DFT results

Ni3Nb [I4/mmm], on the lattice of VNi3 by WC -> magnetic moment 0.0 μB/atom
Fe2Mn5ScO12 [C2/m] by PBE+U -> a 10.46 Å, b-axis length 7.655 Å, unit-cell parameter c 7.319 Å, interaxial angle β in the conventional cell 134.1 degrees
GeSi4C5 [Cm], +3% uniaxial strain along [010], other dimensions held by GLLB-SC -> theoretical band gap 2.4 eV
Pb2ZrTiO6 [Pmm2] by DFT (LDA) (remark: doubtful: it includes the strain energy of another functional's geometry) -> heat of formation -2.6 eV atom⁻¹
Hf2SiN4 [Cc], on the lattice of Ge2SiN4 by HSE06@PBE -> theoretical band gap 1.5 eV
rhombohedral Sb [R-3m] by DFT-r2SCAN (remark: doubtful) -> D(E) averaged from about 0.4 eV below to about 0.4 eV above EF 0.126 states/eV per atom
VTaN2 [P4/mmm] by DFT-PBEsol -> heat of formation -1.1 eV atom⁻¹
In3GaO6 [R3], +2% biaxial strain in the (0001) plane by DFT-PBE (remark: doubtful) -> total energy per atom referenced to zero strain 9.362 meV per atom
Ge3Si13 [Cm], +1.6% biaxial strain in the (001) plane by DFT-PBE -> electron effective mass m* 0.28 m0
Pb2Ge3Si3 [Cm] by PET-OMAD-S (machine-learned potential) -> B0 56 GPa
Pt2TaSe4Te2 [C2/m], on the lattice of VPt2Se4Te2 by DFT-PBEsol -> average nearest-neighbor distance 2.578 Å, ⟨d⟩ from the Ta site to its 6 NNs 2.621 Å
AlIn2N3 [Cmc2_1] by DFT-PBE -> longest In bond length in the first coordination shell 2.195 Å
In2SeS [Pm], +1.2% biaxial strain in the (001) plane by CHGNet 0.3.0+D3(BJ) (machine-learned potential) -> volume 27 Å³ per atom
silver orthoborate [R32], -1.2% uniaxial strain along [0001] by DFT-r2SCAN -> a 10.11 Å, unit-cell parameter c 3.146 Å, density 6.841 g/cm3, average nearest-neighbor distance 1.719 Å, shortest B–X distance (X in the first shell) 1.375 Å, longest B bond length in the first coordination shell 1.375 Å; vs lab value: unstrained Ag3BO3 (R32): a = 9.873, c = 3.381 Å (diffraction)
K2PtCl6-type WRb2Cl6, -1% biaxial strain in the (111) plane by optB86b-vdW -> D(E) averaged from about 0.2 eV below to about 0.2 eV above EF 1.142 states/eV per atom
zinc chloride [Pna2_1], -2.4% uniaxial strain along [010] by PBE0@PBE -> theoretical band gap 6.4 eV
LaScO3 [P3m1] by DFT-HSE06 -> theoretical band gap 5.2 eV; vs lab value: LaScO3 (Pnma): band gap 6.0 eV (onset of optical conductivity)
Ti5Hf3N8 [P-4m2] by DFT-PBE -> heat of formation -1.7 eV atom⁻¹
27R-silicon carbide, -1.2% biaxial strain in the (0001) plane by MACE-MPA-0 (machine-learned potential) -> total energy per atom referenced to zero strain 5.523 meV per atom, average in-plane stress (σxx + σyy)/2 (tensile > 0) -7.086 GPa
iridium triantimonide skutterudite, on the lattice of CoSb3 by PET-OMAD-S (machine-learned potential) -> B0 163 GPa; vs lab value: IrSb3 (skutterudite, Im-3): bulk modulus 105 GPa (powder, 298 K, Birch fit below 10 GPa, B0' fixed at 6, high-pressure XRD)
Rb2K2Ni3O6 [C2/m] by DFT-r2SCAN -> magnetic moment 0.2 μB/atom
MgCd [Pm-3m] by DFT-PBE -> density 5.248 g/cm3, average nearest-neighbor distance 3.040 Å, a 3.510 Å, ⟨d⟩ from the Cd site to its 8 NNs 3.040 Å
SnPbSe2 [R-3m], +2.4% uniaxial strain along [11-20] by PET-OMat-S (machine-learned potential) -> volume 29 Å³ per atom
SnSi2 [I-4m2] by DFT-PBE -> lowest zone-center optical phonon frequency (negative if imaginary) 65.59 cm^-1